Computed values

Task: estimate the DFT-PBE result for CoNiSi$_{4}$ in #123.
Answer: lowest zone-center optical phonon frequency (negative if imaginary) 173.1 cm^-1

Q: What does DFT-PBE give for artroeite (AlF$_{3}$H$_{2}$O$_{2}$Pb) ((001) biaxial strain, ε = +1.2%)?
A: The longest center-to-vertex distance in the O coordination polyhedron is 0.983 Å and the (001) out-of-plane strain is -0.741 %.

Q: What does DFT-PBE give for Ruddlesden–Popper Ba$_{3}$O$_{7}$Zr$_{2}$?
A: The a-axis length is 4.228 Å, the unit cell dimension c is 21.93 Å, the ρ is 5.984 g/cm³ and the mean nearest-neighbour (NN) spacing is 2.274 Å.

Task: estimate the DFT (LDA) result for Cd$_{2}$MoO$_{6}$Si in #225.
Answer: magnetic moment 0.10 μ_B/atom

Task: estimate the MACE-MPA-0 (machine-learned potential) result for ordered Cd$_{0.8}$Zn$_{0.2}$Te in #8.
Answer: bulk elastic modulus 36 GPa

Task: estimate the Stillinger-Weber (force field) result for wurtzite HgSe in #186 (remark: without LO-TO splitting).
Answer: maximum zone-center phonon frequency (no LO-TO splitting) 216 cm^-1
Experiment gives HgSe (F-43m) a highest zone-centre phonon of 132 cm⁻¹ (far-infrared reflectivity).

Task: estimate the DFT-PBEsol result for ferruccite (NaBF4) in Cmcm.
Answer: effective mass of electrons 0.64 m₀

Task: estimate the DFT-PBE result for fergusonite YNbO4 in C2/c.
Answer: mean atomic volume 12.6 Å³/atom
Measurements on it find a volume of 12.22 Å³/atom (diffraction).

Task: estimate the rev-vdW-DF2 result for ordered NbS0.5Se0.5Te in P3m1 (cell parameters taken from Re2SSeTe2).
Answer: mean nearest-neighbour (NN) spacing 2.653 Å and average Nb-site bond length (6 nearest neighbors) 2.664 Å

Q: What does DFT-PBEsol give for an atomically thin sheet of C (isotropic in-plane strain of -0.8%) (remark: without LO-TO splitting)?
A: The maximum zone-center phonon frequency (no LO-TO splitting) is 1637 cm^-1.

Q: What does DFT-PBE give for Cd$_{2}$MgO$_{3}$ in #164 ((0001) biaxial strain, ε = +1%)?
A: The a-axis length is 3.275 Å, the unit cell dimension c is 8.049 Å, the ρ is 6.601 g/cm³, the mean nearest-neighbour (NN) spacing is 2.286 Å, the minimum distance from Cd to its nearest neighbors is 2.367 Å and the longest center-to-vertex distance in the Cd coordination polyhedron is 2.393 Å.

Q: What does DFT-PBEsol give for BaO$_{3}$Sn in #221 (at a pressure of 8 GPa) (remark: without LO-TO splitting)?
A: The maximum zone-center phonon frequency (no LO-TO splitting) is 676 cm^-1.
Experimentally, BaO3Sn (cubic perovskite, Pm-3m) has a highest zone-centre phonon of 723 cm⁻¹ (single crystal, LO3 mode, flux-grown, far-IR spectroscopy).

Q: What does HSE06@PBE give for CdMg$_{5}$O$_{6}$ in #12 (biaxially strained by +1.5% in the (001) plane, cell otherwise fixed)?
A: The theoretical lowest direct bandgap is 4.342 eV.

Task: estimate the GLLB-SC result for ordered Sn$_{0.2}$Si$_{0.8}$ in #8.
Answer: effective mass of electrons 0.26 m₀

Task: estimate the DFT-PBEsol result for 1T-LiS$_{2}$Ti in #164.
Answer: electronic DOS in a window of about ±0.4 eV centered on the Fermi energy 0.457 states/eV per atom

Q: What does mBJ give for ordered Cd$_{0.5}$Zn$_{0.5}$S in #156 ((10$\bar{1}$0) biaxial strain, ε = +1.2%)?
A: The effective mass of electrons is 0.30 m₀.

Task: estimate the PET-MAD-S 1.6 (machine-learned potential) result for matlockite-type BaFI in P4/nmm (-1.5% uniaxial strain along [110]).
Answer: energy difference ΔE with respect to the unstrained lattice 0.792 meV/atom and uniaxial stress (tension positive) -0.591 GPa

Q: What does B3PW91 give for ordered Ge$_{0.75}$Si$_{0.25}$ in #156?
A: The theoretical band gap is 1.22 eV.

Task: estimate the PW91 result for CoCuTe4 in P21/c (-1.5% biaxial strain in the (001) plane).
Answer: theoretical band gap 0.00 eV

Task: estimate the HSE06@PBE result for an atomically thin sheet of ordered InSe$_{0.75}$S$_{0.25}$.
Answer: theoretical band gap 2.27 eV

Task: estimate the DFT-PBEsol result for C$_{2}$SiZr in #160 ((0001) biaxial strain, ε = +2.4%).
Answer: mean atomic volume 13.6 Å³/atom

Q: What does DFT-PBE give for NSr$_{2}$ in #166 (using the Ca$_{2}$N cell parameters)?
A: The resistivity–mean free path product in the basal plane is 22.65 10⁻¹⁶ Ω m² and the product of resistivity and electron mean free path along the c direction is 81.94 10⁻¹⁶ Ω m².

Task: estimate the PET-MAD-S 1.6 (machine-learned potential) result for AgCuS in #129 ((100) biaxial strain, ε = +3.6%).
Answer: mean atomic volume 16.5 Å³/atom
Measurements on unstrained AgCuS (Pmc21) find a volume of 17.58 Å³/atom (13 K, diffraction).

Q: What does MACE-MPA-0 (machine-learned potential) give for Al$_{2}$BiLaO$_{6}$ in #155 ((0001) biaxial strain, ε = +2%)?
A: The mean atomic volume is 11.5 Å³/atom.